DFT results

Cd2SbI [I-42d, No. 122] by r2SCAN meta-GGA => computed minimum vertical gap between the valence and conduction bands 1.16 eV
KAgNb2O6 [R3, No. 146] by HSE06 hybrid DFT => computed minimum vertical gap between the valence and conduction bands 3.72 eV
SrAlGeH [P3m1, No. 156] by HSE06 hybrid DFT => computed minimum vertical gap between the valence and conduction bands 1.78 eV
tin diselenide [Pmc21, No. 26] by HSE06+D3 => computed minimum vertical gap between the valence and conduction bands 1.44 eV, density ρ 5.32 g cm⁻³, decomposition energy (negative if stable) 101 meV/atom [measured: SnSe2 (P-3m1): smallest direct gap 1.62 eV (optical measurement); SnSe2 (trigonal, P-3m1): density 6.01 g/cm³]
sodium dithionate [P321, No. 150] by HSE06 hybrid DFT => computed minimum vertical gap between the valence and conduction bands 7.06 eV
KTiIO6 [P312, No. 149] by HSE06 hybrid DFT => computed minimum vertical gap between the valence and conduction bands 3.99 eV
BaGaH4F [R3, No. 146] by HSE06 hybrid DFT => computed minimum vertical gap between the valence and conduction bands 6.12 eV
BeGeN2 [Pmc21, No. 26] by HSE06 hybrid DFT => computed minimum vertical gap between the valence and conduction bands 4.86 eV, density ρ 4.99 g cm⁻³, decomposition energy (negative if stable) -152 meV/atom [measured: band gap 4.9 eV (powder, diffuse reflectance)]
Li2TlAlS4 [I-4, No. 82] by HSE06 hybrid DFT => computed minimum vertical gap between the valence and conduction bands 3.15 eV, computed fundamental gap including spin–orbit effects 3.12 eV, density ρ 3.58 g cm⁻³, decomposition energy (negative if stable) 1 meV/atom
Ca10V6O25 [P-6, No. 174] by HSE06 hybrid DFT => computed minimum vertical gap between the valence and conduction bands 3.80 eV
AuGaGeSe4 [I-4] by HSE06 hybrid DFT => computed minimum vertical gap between the valence and conduction bands 1.60 eV
SrHgO2 [R-3m, No. 166] by HSE06 hybrid DFT => computed minimum vertical gap between the valence and conduction bands 4.26 eV, computed fundamental gap including spin–orbit effects 3.97 eV, density ρ 6.52 g cm⁻³, decomposition energy (negative if stable) -193 meV/atom
RbTlBi2S4 [C2, No. 5] by r2SCAN meta-GGA => computed minimum vertical gap between the valence and conduction bands 1.21 eV
Ti2O3(CNO)2 [C2/m, No. 12] by HSE06 hybrid DFT => computed minimum vertical gap between the valence and conduction bands 3.42 eV
CsSc2In3Te8 [C2/m, No. 12] by r2SCAN+rVV10 => computed minimum vertical gap between the valence and conduction bands 0.42 eV
1T-hafnium disulfide by HSE06 hybrid DFT => computed minimum vertical gap between the valence and conduction bands 2.78 eV
NaCaP [P-62m, No. 189] by HSE06 hybrid DFT => computed minimum vertical gap between the valence and conduction bands 2.06 eV
YSiB3O8 [P21/c, No. 14] by HSE06 hybrid DFT => computed minimum vertical gap between the valence and conduction bands 7.19 eV
tetragonal thallium monoselenide by HSE06 hybrid DFT => computed minimum vertical gap between the valence and conduction bands 1.08 eV [measured: smallest direct gap 0.99 eV (in the basal plane, polarised optical measurement)]
NaTl2GaF6 [R-3m, No. 166] by HSE06 hybrid DFT => computed minimum vertical gap between the valence and conduction bands 6.05 eV
La2GeI2 [R-3m, No. 166] by HSE06+D3 => computed minimum vertical gap between the valence and conduction bands 0.67 eV, density ρ 5.66 g cm⁻³, decomposition energy (negative if stable) -5 meV/atom
Rb2AgSbCl6 [Fm-3m] by HSE06 hybrid DFT => computed minimum vertical gap between the valence and conduction bands 3.28 eV, density ρ 3.32 g cm⁻³, decomposition energy (negative if stable) 11 meV/atom
strontium aluminum fluoride [I4/m, No. 87] by HSE06 hybrid DFT => computed minimum vertical gap between the valence and conduction bands 9.50 eV
Bi2SnSe4 [P3m1, No. 156] by HSE06 hybrid DFT => computed minimum vertical gap between the valence and conduction bands 0.07 eV